Computed values

formula & symmetry & case & experiment & theory & computed minimum direct band gap [eV] \\
\hline
ordered PbSe$_{0.5}$Te$_{0.5}$ & R-3m & - & PbSe0.5Te0.5 (alloy, Fm-3m): band gap = 0.3 eV (300 K, optical gap) & DFT-HSE06 & 0.911 \\
ordered PbHf$_{0.5}$Ti$_{0.5}$O$_{3}$ & P4/mmm & - & - & DFT (LDA) & 1.580 \\
Cd3Mg4O7 & Imm2 & - & - & DFT-r2SCAN & 1.696 \\
Ga$_{2}$AgNaS$_{4}$ & C2/m & under 1 GPa & - & GLLB-SC & 2.229 \\
ordered Ge$_{0.5}$Si$_{0.5}$O$_{2}$ & I4$_{1}$md & +2.25% strain along [001], no Poisson relaxation & - & PBE0@PBE & 5.307 \\
MgGeO$_{3}$ & R32 & (0001)-plane biaxial strain: +2.4% & unstrained MgGeO3 (Pbca): optical gap = 5.68 eV (polycrystal, 295 K, diffuse reflectance) & DFT-HSE06 & 4.507 \\
Ti$_{2}$LaNaO$_{6}$ & P4/mmm & +5.4% shear, axes [100] and [001] & - & DFT-PBE & 2.103 \\
LiBF$_{4}$ & P-43m & - & - & GW (G0W0 from PBE) & 13.79 \\
Sr$_{2}$H$_{2}$ClBr & P4mm & +2.25% shear, axes [110] and [001] & - & DFT-HSE06 & 4.972 \\
AuNaF$_{4}$ & I4/mcm & (110)-plane biaxial strain: +2% & - & PBE0@PBE & 4.918 \\
MgSO$_{4}$ & Cmcm & ε_[010] = -1.5%, uniaxial & - & PBE0@PBE & 8.822 \\
ordered In$_{0.5}$Ga$_{0.5}$Se & - & atomically thin sheet & - & rSCAN & 2.151 \\
Cu2ScAlO4 & P2/m & - & - & DFT-PBEsol & 2.063 \\
SnS & Pnma & (100)-plane biaxial strain: +3% & unstrained SnS (orthorhombic, Pnma): smallest direct gap = 1.3 eV (bulk) & HSE06@PBE & 1.353 \\
BeLiP & P4/nmm & same cell size and shape as LiBeAs & - & HSE06@PBE & 2.241 \\
ScGa2AlO6 & Cm & - & - & DFT-r2SCAN & 3.388 \\